Computed values

Q: What does r2SCAN+rVV10 give for Y4SbAs2Te [P2/m]?
A: The atomic volume is 26.7 Å³/atom.

Task: estimate the DFT (r2SCAN) result for LaY6Ni3 [Cmc21].
Answer: atomic volume 25.7 Å³/atom

Task: estimate the DFT (r2SCAN) result for AgGa8Al2 [P4/mmm].
Answer: atomic volume 17.8 Å³/atom

Task: estimate the r2SCAN+rVV10 result for GaPBr [#166].
Answer: atomic volume 24.8 Å³/atom

Q: What does DFT (r2SCAN) give for Sr3Ir8B6 [Fmmm]?
A: The atomic volume is 14.2 Å³/atom.

Task: estimate the DFT (r2SCAN) result for AlZn2Ag2 [#15].
Answer: atomic volume 15.6 Å³/atom

Q: What does r2SCAN+rVV10 give for C12H10Br2CdN4S4 [P21212]?
A: The atomic volume is 13.4 Å³/atom.

Task: estimate the DFT (r2SCAN) result for MnAcOTe2 [#12].
Answer: atomic volume 24.5 Å³/atom

Q: What does DFT (r2SCAN) give for HfNpN2Te [#11]?
A: The atomic volume is 19.5 Å³/atom.

Q: What does DFT (r2SCAN) give for HfSrLi2F8 [#82]?
A: The atomic volume is 12.1 Å³/atom.

Task: estimate the r2SCAN+U result for MoSbO5 [#14].
Answer: atomic volume 12.5 Å³/atom

Task: estimate the DFT (r2SCAN) result for MoLa2C2 [#136].
Answer: atomic volume 18.2 Å³/atom

Task: estimate the r2SCAN+rVV10 result for HoRbBr4 [#15].
Answer: atomic volume 43.7 Å³/atom

Q: What does DFT (r2SCAN) give for Ag3Y2Ca [#123]?
A: The atomic volume is 24.2 Å³/atom.

Q: What does r2SCAN+U give for Pu3ScCs2O12 [#12]?
A: The atomic volume is 18.0 Å³/atom.

Task: estimate the DFT (r2SCAN) result for Ga2Mg4La [#65].
Answer: atomic volume 22.9 Å³/atom

Q: What does DFT (r2SCAN) give for InAuSr2 [#123]?
A: The atomic volume is 30.5 Å³/atom.

Q: What does r2SCAN+U give for Np3AcCs2O12 [#12]?
A: The atomic volume is 18.0 Å³/atom.

Task: estimate the DFT (r2SCAN) result for La3Rh2Zn2Si4 [Immm].
Answer: atomic volume 19.9 Å³/atom

Q: What does r2SCAN+rVV10 give for Fr2TaI6 [I4/mmm]?
A: The atomic volume is 43.0 Å³/atom.

Q: What does r2SCAN+U+rVV10 give for V2NaCs3Br9 [#12]?
A: The atomic volume is 31.0 Å³/atom.

Task: estimate the DFT (r2SCAN) result for NaLi3U2Se6 [C2/m].
Answer: atomic volume 23.7 Å³/atom

Q: What does DFT (r2SCAN) give for SrVO5SeF [#61]?
A: The atomic volume is 14.1 Å³/atom.
When SrVO5SeF (Pbca) is measured, the volume is 14.10 Å³/atom (293 K, diffraction).

Q: What does DFT (r2SCAN) give for V2CrRh [P4/mmm]?
A: The atomic volume is 13.1 Å³/atom.